Computed values

tetragonal InAl2P2As (I-4m2) / PBEsol / lowest optical phonon at the zone centre (negative if imaginary): 77.36 cm⁻¹ / mean lattice thermal conductivity at 300 K: 25.63 W/(m K) / lattice thermal conductivity across the c axis at 300 K: 30.06 W/(m K) / mean lattice thermal conductivity at 300 K with a single isotope of each element: 25.69 W/(m K) / mean electronic relative permittivity: 9.574 / long-wavelength refractive index (mean over directions): 3.094
trigonal ordered AlAs0.75Sb0.25 (P3m1) / HSE06 / calculated smallest direct gap: 1.201 eV
sphalerite-type CdSe, (001) biaxial strain, ε = +0.8% / MACE-MPA-0 (machine-learned potential) / volume: 30.4 Å³ per atom [observed: unstrained CdSe (P63mc): volume 28.05 Å³/atom (diffraction)]
KCaF3 (Pm-3m) / PBE / calculated smallest direct gap: 6.338 eV [observed: KCaF3 (Pnma): band gap 10.86 eV]
trigonal BeAl2Rh3 (P-3m1) / PBEsol / volume: 12.3 Å³ per atom
PbSnTe2 (R-3m) / LDA / calculated smallest direct gap: 0.276 eV
ZrW3N4 (Pm-3m), on the lattice of ZrTi3N4 / PBE (remark: doubtful) / density of states within about 0.2 eV of the Fermi level: 0.518 states/eV per atom
cubic NiSi2 (Fm-3m), strained +1.5% in shear between [001] and [110] / PET-OMAD-S (machine-learned potential) / energy relative to the unstrained cell: 0.443 meV/atom / shear stress: 0.756 GPa